At the PET-OMAD-S (machine-learned potential) level, AuHfScZn [P4mm, tetragonal] (remark: without LO-TO splitting) shows a highest optical phonon frequency at Γ of 218 cm^-1.
At the PBEsol level, AcSCl [F-43m] (-1% biaxial strain in the (111) plane) (remark: without LO-TO splitting) shows a highest optical phonon frequency at Γ of 227 cm^-1.
According to PBEsol, Si3CSn2 [Imm2] (remark: without LO-TO splitting) has a highest optical phonon frequency at Γ of 512 cm^-1.
According to r2SCAN, As$_3$B$_4$Ga$_2$Sb$_3$ [P3m1, trigonal] (+2% biaxial strain in the (0001) plane) (remark: without LO-TO splitting) has a highest optical phonon frequency at Γ of 654 cm^-1.
According to r2SCAN, trigonal BaSi2 [P-3m1] (at 2 GPa) (remark: without LO-TO splitting) has a highest optical phonon frequency at Γ of 426 cm^-1. Experimentally, BaSi2 (orthorhombic, Pnma) has a highest zone-centre phonon of 486 cm⁻¹ (film, Raman microscopy).
According to SevenNet-l3i5 (machine-learned potential), CdCu$_2$MgO$_4$ [R3m, rhombohedral] (remark: without LO-TO splitting) has a highest optical phonon frequency at Γ of 537 cm^-1.
At the PBEsol level, Co$_2$V [Immm, orthorhombic] (on the lattice of WCo2) (remark: without LO-TO splitting) shows a highest optical phonon frequency at Γ of 229 cm^-1.
At the PBEsol level, MoSi$_4$Ta$_2$Ti [Pmm2, orthorhombic] (remark: without LO-TO splitting) shows a highest optical phonon frequency at Γ of 422 cm^-1.